formula	symmetry	measured	functional	result
Ca2Pt3Sb	R-3m	-	r2SCAN	unscreened free-carrier plasma energy ħω_p 5.17 eV; smallest principal value of unscreened ħω_p 4.03 eV; lowest-energy plasmon 11.97 eV; LSPR quality factor −ε′/ε″ (λ = 633 nm) 0.71; total solar absorptance of an opaque surface 32 %; T_vis of a 10 nm film 36 %
RbAuTe2	P4/mbm	-	r²SCAN+rVV10	average electron effective mass 0.60 m_e
La2CoN3	Immm	-	r2SCAN	V_zz(La) -6.05 ×10²¹ V/m²; quadrupole asymmetry parameter for lanthanum 0.13; absolute value of the nuclear quadrupole coupling constant of lanthanum 30.2 MHz; highest zero-field quadrupole resonance frequency of the La nuclei 6.45 MHz; V_zz(Co) -4.93 ×10²¹ V/m²; quadrupole asymmetry parameter for cobalt 0.30
SrPtSn3	I4mm	-	r2SCAN	average interband dielectric loss factor ε″ over the 800–2500 nm band 32
La2Fe2O3S2	I4/mmm	-	HSE06	calculated E_g (direct) 3.09 eV
Ba2ZnP2	Cmc21	-	r²SCAN+rVV10	shear modulus μ 22.7 GPa; Young's modulus 57.3 GPa; negative ratio of transverse to axial strain 0.26; ρ 4.52 g cm⁻³; hydrostatic bulk modulus 39.0 GPa; universal anisotropy index (5G_V/G_R + K_V/K_R − 6) 1.1
LaY3Pd2	Pmc2_1	-	r2SCAN	R at λ = 450 nm 41 %; R at λ = 550 nm 51 %; R at λ = 633 nm 58 %; R at λ = 650 nm 58 %
La2PtSi3	Fmmm	-	r2SCAN	worst-axis resistivity scaling figure of merit ρ_0 × λ 24.8 ×10⁻¹⁶ Ω m²
Ac2ZnPtO6	P2_1/c	-	r2SCAN	volume per atom 13.1 A^3/atom
RhIrGe2	Pmn2_1	-	r2SCAN	interband ε_2 at 3 eV 13; interband ε_2 at 5 eV 12
CaAg4Sb2	R-3m	-	r2SCAN	volume per atom 22.4 A^3/atom
Ta2FeAl3	P63/mmc	-	r2SCAN	volume per atom 14.8 A^3/atom
IrZn2	I4/mmm	-	r2SCAN	Fermi-level density of states g(E_F) in the presence of SOC 0.25 per eV per atom; cohesive energy per atom with spin-orbit coupling (SOC) 3.32 eV per atom
Sr2PdCu6Si	R-3m	-	r2SCAN	V_zz(Si) 3.10 ×10²¹ V/m²; quadrupole asymmetry parameter for silicon 0.00
Cs3Ta2Ni3S8	C2	-	r²SCAN+rVV10	5p orbital population per Cs atom (occupied states) 6.0; occupied Cs 5p band center relative to the valence band maximum -8.88 eV; 3d orbital population per Ni atom (occupied states) 8.7; occupied Ni 3d band center relative to the valence band maximum -2.04 eV; 5d orbital population per Ta atom (occupied states) 3.9; 3p orbital population per S atom (occupied states) 4.7
Tl2NiCo3F12	C2/m	-	r²SCAN+U	electron DOS effective mass 7.7 m_e; 300 K effective density of conduction-band states N_C 5.4e+20 cm⁻³; ΔE to next CB (same spin) 0.04 eV; separation between E_c↑ and E_c↓ 3.15 eV; hole effective mass 34 m_e; hole DOS effective mass 13 m_e
CaNi2Si	Pmmn	-	r2SCAN	perceptual lightness L* 79; CIE 1976 a* coordinate -1; CIELAB yellow-blue coordinate b* 8; chroma C* 8
ScMnSi	P-62m	-	r2SCAN	density of electronic states at ε_F 0.56 per eV per atom
Mg4HfNb3N8	R-3m	-	r2SCAN	worst-axis resistivity scaling figure of merit ρ_0 × λ 42.6 ×10⁻¹⁶ Ω m²
C14H20MnN2O10	P-1	-	r²SCAN+rVV10	C45 1.2 GPa; C46 -0.1 GPa; C56 3.7 GPa
kesterite Cu2ZnGeS4	I-4	band gap = 2.25 eV (single crystal, spectroscopic ellipsometry at room temperature)	HSE06	calculated electronic band gap 1.91 eV
TiFeGe2	P4/nmm	-	r2SCAN	mean local plus induced spin moment per Fe atom 2.78 Bohr magnetons
Hf3GeN	Cmcm	-	r2SCAN	average interband dielectric loss factor ε″ over the 800–2500 nm band 30
C6H2ClLi2N9	P1	-	r2SCAN	r2SCAN band gap without spin-orbit coupling 3.11 eV